When B3 ZnO is calculated with PET-MAD-S 1.6 (machine-learned potential), the bulk modulus is 147 GPa. As measured, ZnO (P63mc) has a bulk modulus of 141.4 GPa.
When cubic ZrCoAs (F-43m, No. 216) is calculated with SevenNet-0 (machine-learned potential), the longitudinal speed of sound in a polycrystal is 5.121 km/s, the transverse speed of sound in a polycrystal is 2.253 km/s and the elastic Debye temperature is 295.3 K.
We ran PBE0@PBE on an atomically thin sheet of ordered ZrSe1.5S0.5 (+3% biaxial strain in its plane) (remark: doubtful) and found that its electron affinity is 4.37 eV.
We ran HSEsol on monoclinic Sc2GaBiO6 (Cm, No. 8) and found that its theoretical smallest direct gap is 3.386 eV.
We ran PBEsol on rhombohedral Ag3AsO3 (R3c, No. 161) (+2% biaxial strain in the (0001) plane, other dimensions held) and found that its mean distance to the nearest neighbour is 1.980 Å, its shortest distance from Ag to its first shell of neighbours is 2.240 Å and its longest distance from Ag to its first shell of neighbours is 2.609 Å.
We ran PBE on rhombohedral Zr4MoN5 (R-3m, No. 166) (on the lattice of Ti4MoN5) and found that its density of states within about 0.2 eV of the Fermi level is 0.319 states/eV per atom.
When Pb6SSe5 (C2/m) (at 1 GPa) is calculated with GFN1-xTB (tight binding), the volume is 25.2 Å³ per atom.
When SmNiFeIn2 (I-4m2) is calculated with PBEsol, the formation energy is 0.00 eV per atom.
We ran PBE on monoclinic GeSi2N4 (Pm, No. 6) (-2% uniaxial strain along [001]) and found that its hole mass (harmonic mean over directions) is 1.134 m_e, its energy relative to the unstrained cell is 3.758 meV/atom and its uniaxial stress, positive in tension is -5.113 GPa.
We ran LAK on orthorhombic Co3Ru3Ni2 (Pmm2, No. 25) and found that its density of states within about 0.2 eV of the Fermi level is 0.918 states/eV per atom, its spin polarisation near the Fermi level is -7.04 % and its largest spin moment on one atom is 1.982 μB.
When rhombohedral NaAuBr2 (R-3m, No. 166) is calculated with r²SCAN, the theoretical smallest direct gap is 1.423 eV.
We ran PBEsol on trigonal ScInAl2O6 (P-3m1, No. 164) and found that its elastic constant C13 is 143.8 GPa, its elastic constant C33 is 314.8 GPa, its elastic constant C44 is 124.4 GPa, its Poisson's ratio (Hill average) is 0.292, its longitudinal speed of sound in a polycrystal is 8.274 km/s and its transverse speed of sound in a polycrystal is 4.483 km/s.
When trigonal Cu2InScO4 (P-3m1, No. 164) (on the lattice of Cu2InAlO4) is calculated with PBE, the bulk modulus is 191 GPa.
We ran PBEsol on an atomically thin sheet of WSTe and found that its theoretical band gap is 1.33 eV.
When Ga2AlN3 (Immm) (-1% uniaxial strain along [100]) is calculated with WC, the theoretical smallest direct gap is 1.434 eV. Measurements on Ga2AlN3 (alloy, P63mc) find a band gap of 4.09 eV (film, photoluminescence peak).
When rhombohedral HgZn4S3Se2 (R3m, No. 160) is calculated with MACE-MPA-0 (machine-learned potential), the shear modulus (Hill average) is 23.62 GPa, the Young's modulus (Hill average) is 62.33 GPa, the elastic constant C11 is 92.53 GPa, the elastic constant C12 is 36.85 GPa, the elastic constant C13 is 36.80 GPa and the elastic constant C33 is 113.8 GPa.